Computed values

Compound & Symmetry & Case & expt. & Functional & Remark & Result \\
\hline
AuGeAs$_2$ & C2/m & at 20 GPa & - & HISS+SOC & - & volume 16.7 Å³/atom \\
beta-ZrSi & - & +3% biaxial strain in the (010) plane & - & hybrid DFT (HSE06) & - & electronic DOS in a window of about ±0.2 eV centered on the Fermi energy 0.249 states/eV per atom; energy relative to the unstrained structure 32.55 meV per atom; average in-plane stress (tensile positive) 9.262 GPa \\
MgHgZn$_3$Se$_5$ & R3m & - & - & DFT (r2SCAN) & - & ΔE$_f$ -0.83 eV per atom \\
BaMg$_2$P$_2$O$_8$ & P-3 & - & - & HSE06+BSE & - & binding energy of the lowest Q = 0 exciton 1.177 eV; real part of the complex refractive index at 589 nm with excitonic effects 1.632 \\
Hg$_2$Cd$_2$Se$_2$TeS & P1 & - & - & HISS & - & effective mass of electrons 0.09 m_e \\
Ba$_2$RuZnO$_6$ & Fm-3m & - & - & hybrid DFT (HSE06) & not the ground state & ΔE$_f$ -1.83 eV per atom \\
Ba$_2$Ag$_2$PAs & Amm2 & - & - & DFT (PBEsol) & - & highest Γ-point phonon frequency of the simulation cell 254.8 1/cm \\
LiSe$_5$S$_3$ & P1 & - & - & rVV10 & - & ΔE$_f$ -0.14 eV per atom \\
TiPdPtAu & I-4m2 & - & - & DFT (PBEsol) & - & ΔE$_f$ -0.68 eV per atom \\
MgMoRh$_2$ & Cmmm & - & - & hybrid DFT (HSE06) & - & computed E$_{gap}$ 0.00 eV \\
Sr$_4$HfPbO$_8$ & P2/m & - & - & MACE-MPA-0 (machine-learned potential) & - & incompressibility 102 GPa \\
ZnCN$_2$ & R-3m & - & - & DFT (PBEsol) & - & ΔE$_f$ -0.05 eV per atom \\
Mg3Hf2 & R-3m & - & - & DFT (PBEsol) & without LO-TO splitting & top zone-centre optical mode 249 1/cm \\
MgScGe$_2$ & P4/mmm & - & - & HISS & - & lowest optical phonon frequency at Γ (imaginary shown as negative) 122.8 1/cm \\
Cu$_2$Ga$_3$ & P-3m1 & +2.25% uniaxial strain along [0001] & - & DFT (r2SCAN) & - & electronic DOS in a window of about ±0.2 eV centered on the Fermi energy 0.339 states/eV per atom; energy relative to the unstrained structure 3.148 meV per atom; uniaxial stress σ (positive in tension) 2.469 GPa \\
Li$_2$O & Fm-3m & +2.25% shear strain between [001] and [110] & unstrained Li2O (antifluorite, Fm-3m): highest zone-centre phonon 520 cm⁻¹ (powder, Raman spectroscopy) & r²SCAN+D3(BJ) & without LO-TO splitting & top zone-centre optical mode 568 1/cm \\
Heusler Fe$_2$GaV & - & - & - & DFT-LDA & - & electronic DOS in a window of about ±0.2 eV centered on the Fermi energy 0.158 states/eV per atom; ⟨v$_F$⟩ 2.323 10⁵ m/s \\
Cu2ZnTiS2Se2 & Fmm2, #42 & - & - & PET-OMat-S (machine-learned potential) & - & incompressibility 70 GPa \\
LaCuGaAl2 & Imm2 & - & - & DFT (r2SCAN) & - & electronic DOS in a window of about ±0.2 eV centered on the Fermi energy 0.263 states/eV per atom; direction-averaged Drude plasma frequency 4.425 eV; (ρλ)_avg over directions 19.43 10⁻¹⁶ Ω m² \\
PbCdBr2I2 & C2/m & +2.25% shear strain between [010] and [001] & - & HISS & - & computed smallest valence-to-conduction band gap at the same k-point 4.009 eV \\
2H beta-GaSe & - & +1.5% uniaxial strain along [1-100], other dimensions held & unstrained GaSe (P63/mmc): band gap 2.0 eV & HSE06+D3 & - & computed E$_{gap}$ 1.79 eV \\
Pb$_5$S$_2$Se$_2$Te & R3m & - & - & DFT (PBEsol) & doubtful: the gap is so narrow that the bands may be inverted & harmonic mean of the directional hole effective masses 0.106 m_e \\
zincblende Si$_{0.5}$Ge$_{0.5}$ & F-43m & +2.4% biaxial strain in the (110) plane & - & MS2 & - & energy relative to the unstrained structure 15.30 meV per atom; average in-plane stress (tensile positive) 4.583 GPa \\
FePtNi$_2$B$_2$ & Fmm2 & - & - & r²SCAN+rVV10 & - & total magnetic moment per atom 0.45 μB per atom \\
In$_2$Ga$_2$As$_3$Sb & P3m1 & at 2 GPa & - & GAM & - & computed E$_{gap}$ 0.00 eV \\
CrCo$_2$Ni$_2$ & C2/m & - & - & DFT-LDA & doubtful & electronic DOS in a window of about ±0.4 eV centered on the Fermi energy 1.427 states/eV per atom; spin polarization near the Fermi level -30.35 %; largest on-site spin moment 1.158 μB \\
theta-Al$_2$O$_3$ & - & at 4.5 GPa & Al2O3 (corundum, R-3c) at ambient pressure: highest zone-centre phonon 751 cm⁻¹ (ceramic, Raman backscattering) & DFT (r2SCAN) & without LO-TO splitting & top zone-centre optical mode 867 1/cm \\
SrAgO$_2$ & P4/mmm & +0.8% uniaxial strain along [001] & - & r²SCAN+D4 & - & volume 14.8 Å³/atom \\
Y$_2$Rh$_3$Si & R-3m & - & - & hybrid DFT (HSE06) & - & computed E$_{gap}$ 0.00 eV \\
CuAg$_3$Ge$_2$S$_4$Te$_2$ & P1 & - & - & r²SCAN+D3(BJ) & - & ΔE$_f$ -0.27 eV per atom \\
Ta$_4$CoP & I422 & - & - & DFT (PBEsol) & - & lowest optical phonon frequency at Γ (imaginary shown as negative) 98.68 1/cm \\
CsRbAl$_2$S$_4$ & C2 & -1% uniaxial strain along [010] & - & N12-SX & - & computed E$_{gap}$ 4.56 eV \\